Calculated properties

Compound	Space group	Case	Theory	Remark	Result	observed
rhombohedral BaSeSO₆	R3	-	optB88-vdW	-	highest Γ-point phonon frequency of the simulation cell 1169 cm⁻¹	-
TiSe	P-6m2	on the lattice of TiS	DFT-LDA	-	DOS near EF (about ±0.2 eV) 0.186 states/eV per atom; ⟨vF⟩ 2.407 10⁵ m/s	-
trigonal Cd₅HgZn₂Te₈	P3m1	-	r²SCAN	-	directional harmonic mean hole mass ⟨1/mh*⟩⁻¹ 0.231 m_e	-
A15 V₃Sn	-	-	HSE	-	volume 15 Å^3/atom	volume 14.99 Å³/atom (diffraction)
cubic LaAu₂Cd	Fm3̄m	-	HSE	-	DOS near EF (about ±0.2 eV) 0.689 states/eV per atom; ⟨vF⟩ 6.555 10⁵ m/s	-
orthorhombic BaZn₂GaSn	Fmm2	-	optB88-vdW	-	calculated band gap 0.0 eV	-
1T-TiSe₂	P3̄m1	-	r²SCAN	-	DOS near EF (about ±0.2 eV) 0.233 states/eV per atom; ⟨vF⟩ 3.266 10⁵ m/s	-
tetragonal Nb₂RuCo	P4/mmm	-	r²SCAN	-	DOS near EF (about ±0.2 eV) 1.173 states/eV per atom; ⟨vF⟩ 4.158 10⁵ m/s	-
rhombohedral LaAlSb₂S₆	R3m	-	PET-OMAD-S+D3(BJ) (machine-learned potential)	-	min. optical phonon freq. at Γ (imag. as negative) 26.63 cm⁻¹	-
tetragonal ordered Sc₀.₈₇₅In₀.₁₂₅N	I4/mmm	-	HSEsol	-	calculated band gap 1.1 eV	-
cubic Sc₆Al₂NO	Fm3̄m	-	SCAN	-	volume 17 Å^3/atom	-
orthorhombic ZnCd₃Se₂Te₂	Cmm2	-	r²SCAN	without LO-TO splitting	ω_max(Γ) 180 cm⁻¹	-
monoclinic Nb₂WTaC₄	Cm	-	GGA-PBEsol	-	electrical resistivity at 300 K 70 uOhm cm	-
orthorhombic Sc₂Pd₂AgAu	Amm2	-	GGA-PBEsol	-	DOS near EF (about ±0.4 eV) 0.540 states/eV per atom; highest Γ-point phonon frequency of the simulation cell 244.6 cm⁻¹; excess enthalpy over a mechanical mixture of I4mm ScPdAg and I4mm ScPdAu -5.765 meV/atom	-
orthorhombic InAlB₂SbP₃	Pmm2	-	PET-MAD-S 1.6 (machine-learned potential)	-	K0 93 GPa	-
monoclinic Ca₅B₃O₉F	Cm	-	WC	-	calculated band gap 4.2 eV	-